Calculated properties

CsAgBr2 (cesium silver bromide) (P-4m2) by r2SCAN+rVV10 => calculated density 4.89 g cm⁻³, decomposition energy ΔE_d (compound minus competing phases) 35 meV per atom, cohesive energy (E_coh) 2.95 eV atom⁻¹
normal spinel magnesium thioindate by r2SCAN meta-GGA => formation energy per atom -1.05 eV atom⁻¹
ThPS (P4/nmm) by r2SCAN meta-GGA => net spin moment 0.00 Bohr magnetons per atom
La2Ru2Al3 (I213) by r2SCAN meta-GGA => cell volume per atom 21.7 Å^3/atom
SrHfO3 (Pnma), ion: Cu, by: interstitial by the learned potential PET-MAD (on structures that it relaxed and DFT didn't) => migration energy of interstitial copper from a machine-learned potential 0.95 eV, energy barrier for interstitial copper migration in three dimensions from a machine-learned interatomic potential 1.46 eV
CN|Si4|CH3 at −2.5% strain with 19×10¹² electrons per cm² by VASP (PBE, rigid bands) => bandgap Stark shift -37 meV, V_G -1.76 V, capacitance-equivalent oxide thickness 1.79 nm
Y2NiCu (Pm-3m), (110) surface, no spin by r2SCAN meta-GGA => surface energy 1.14 J m⁻²
MgInCl3 (magnesium indium chloride) (R-3) by r2SCAN+rVV10 => formation energy per atom -1.70 eV atom⁻¹
La7Ni9 intermetallic (Pm-3m) by r2SCAN meta-GGA => cell volume per atom 20.1 Å^3/atom
Ru: the Ru(0001) surface with 2 O and 1 H added, structure 9eda89 by our DFT code (PBEsol) => energy relative to the starting structure -0.34 eV
TlI (thallium monoiodide) (I4/mmm) by r2SCAN+rVV10 => cell volume per atom 68.6 Å^3/atom [observed: TlI (Pm-3m): volume = 36.99 Å³/atom (diffraction)]
Al6C3N2 (R-3m) by r2SCAN meta-GGA => formation energy per atom -0.68 eV atom⁻¹